When MgCdZnO3 in Cm, #8 is calculated with HSE06, the calculated bandgap is 2.5 eV.
When the (110) cubic CsO4Cl surface in F-43m, #216 (film 5.7 angstroms in thickness) is calculated with PBE, the shortest interatomic distance d_min is 1.456 Å.
When a neutral cadmium self-interstitial in rock-salt cadmium sulfide in Fm-3m, #225 (simulation box of 32 atoms) is calculated with PBE, the calculated widest DOS gap near the Fermi level EF is 0.305 eV and the calculated energy of the lowest unoccupied state relative to the highest occupied state is 0.000 eV. In the lab, undoped CdS (P63mc) shows a band gap of 2.4 eV (295 K).
When BaSrZr2O6 in I-42m, #121 is calculated with r²SCAN+rVV10 (remark: doubtful: it includes the strain energy of another functional's geometry), the heat of formation is -3.7 eV/atom.
We ran revPBE on the (10-10) Re2N surface in P63/mmc, #194 (film 9.9 angstroms in thickness) and found that its electronic density of states near the Fermi level (within about 0.2 eV) is 0.548 states/eV per atom.
When the (010) Ta2AsP surface in Imm2, #44 (film 6.8 angstroms in thickness) is calculated with PW91, the electronic density of states near the Fermi level (within about 0.2 eV) is 0.506 states/eV per atom.
When In2TeS in Pmn21, #31 is calculated with PBEsol (remark: doubtful: the k-points may have missed a band edge, or a crossing of bands), the me* is 0.22 m0.
We ran r²SCAN+D3(BJ) on a nanosheet of WMo3SSe7 in Cm, #8 (1-layer-thick film) and found that its cleaving energy is 0.4 J/m2.
We ran r2SCAN on LaMn2Si2 in I4/mmm, #139 (at a (001) biaxial strain of -1.5%) and found that its electronic density of states near the Fermi level (within about 0.4 eV) is 0.565 states/eV per atom, its spin polarization near the Fermi level is -29.20 % and its maximum spin magnetic moment on a single atom is 2.335 Bohr magnetons. Measurements on unstrained LaMn2Si2 (I4/mmm) find an ordered moment of 2.4 μB (for Mn, 2 K, neutron diffraction).
We ran r2SCAN on the (110) anatase-type tin dioxide surface in I41/amd, #141 (film 7.1 angstroms in thickness) and found that its E_vac − E_VBM is 7.1 eV. Experiment gives SnO2 (P42/mnm) an ionisation energy of 7.9 eV.
When a neutral cobalt vacancy defect (site 1 of 2) in TaNbCo6 in P-6m2, #187 (relative to the pure elements, supercell of 24 atoms) is calculated with PET-OMat-S (machine-learned potential), the E_f is 1.9 eV.
When the (110) surface of HfTiGe2Si2 in F222 (6.5 Å film) is calculated with optB88-vdW (remark: doubtful: it includes the strain energy of another functional's geometry), the γ_surf is 1.6 J/m2.
We ran HSEsol on the (100) surface of ZrTiO4 in I-4m2 (7.8 Å film) and found that its conduction band minimum below the vacuum level is 3.3 eV.
When neutral sulfur on the tin site (next to 2 S and 4 Se) in a sheet of SnSSe (simulation box of 36 atoms) is calculated with PBE, the z_max − z_min of the atomic positions is 3.248 Å, the average outward breathing displacement of the defect's nearest neighbours is -0.117 Å and the max. displacement of host atoms is 0.129 Å.
We ran AM05 on ScGaN2 in Pmn21, #31 and found that its calculated lowest direct bandgap is 3.100 eV.
When In2PSb in R-3m is calculated with PBE, the lattice constant a is 4.001 Å, the cell parameter along the c axis is 21.68 Å, the density is 6.338 g/cc, the average nearest-neighbor distance is 2.856 Å and the shortest interatomic distance d_min is 2.770 Å.
We ran r²SCAN+rVV10 on a sheet of CrSBr in Pmmn (2 layers) and found that its maximum spin magnetic moment on a single atom is 3.050 Bohr magnetons.
We ran PET-OMat-S+D3(BJ) (machine-learned potential) on Sc3InN4 in P21/m, #11 and found that its volume is 12 Å³ per atom.
We ran LDA on a neutral gold vacancy defect (site 1 of 2) in ε-Au3In (simulation box of 32 atoms) and found that its electronic density of states near the Fermi level (within about 0.4 eV) is 0.302 states/eV per atom.
When Si4Sn3Ge in Fmm2, #42 is calculated with PET-OMat-S (machine-learned potential), the volume is 26 Å³ per atom.
We ran GFN1-xTB (tight binding) on MoSi3C4 in P3m1, #156 and found that its electronic density of states near the Fermi level (within about 0.4 eV) is 0.427 states/eV per atom.
We ran HSE06@PBE on a (110)-oriented surface of lithium thiogallate (LiGaS2) in I-42d, #122 (film 10.0 angstroms in thickness) and found that its E_vac − E_VBM is 7.1 eV.
When the (010) Pt2GeSi surface in Pmn21, #31 (film 11.6 angstroms in thickness) is calculated with PBE, the γ_surf is 1.1 J/m2.
We ran PBEsol on Ga4AlPAs4 in Imm2, #44 (remark: doubtful) and found that its orientationally averaged electronic relative permittivity εr,∞ is 12.45 and its directionally averaged long-wavelength refractive index is 3.529.